First-principles data

Q: What does GGA-PBEsol give for IrNiCuAl (P4mm)?
A: The formation enthalpy is -0.19 eV per atom.

Task: estimate the r²SCAN result for ordered Ga0.75Al0.25P0.25Sb0.75 (P3m1).
Answer: theoretical electronic band gap 0.00 eV

Q: What does r²SCAN give for Ga2AlSb3 (I-4m2)?
A: The theoretical minimum direct band gap is 0.813 eV.

Q: What does r²SCAN give for cubic BaFeO3 (Pm-3m)?
A: The unit cell dimension a is 3.941 angstrom, the D_calc is 6.542 g/cm³ and the average nearest-neighbour interatomic distance is 2.134 angstrom.
As measured, BaFeO3 (Pm-3m) has a = 3.97 Å (cubic perovskite, powder). As measured, BaFeO3 (perovskite type) has a density of 6.303 g/cm³ (X-ray cell volume).

Q: What does PET-OMat-S (machine-learned potential) give for Y3NTe3 (P-62m)?
A: The bulk modulus K is 48 GPa.

Q: What does LDA+U give for SrLaCuO4 (Cmmm) (-2.4% (001) biaxial strain)?
A: The theoretical electronic band gap is 0.00 eV.

Q: What does TPSS give for AuAgAl (R3m) (+3.6% shear strain between [0001] and [11-20])?
A: The average DOS within approximately ±0.2 eV of the Fermi level is 0.249 states/eV per atom and the average electron speed at the Fermi level is 10.59 10⁵ m/s.

Q: What does EAM (force field) give for TiMoAl2 (Amm2) (remark: without LO-TO splitting)?
A: The highest-frequency Γ mode without LO–TO splitting is 295 1/cm.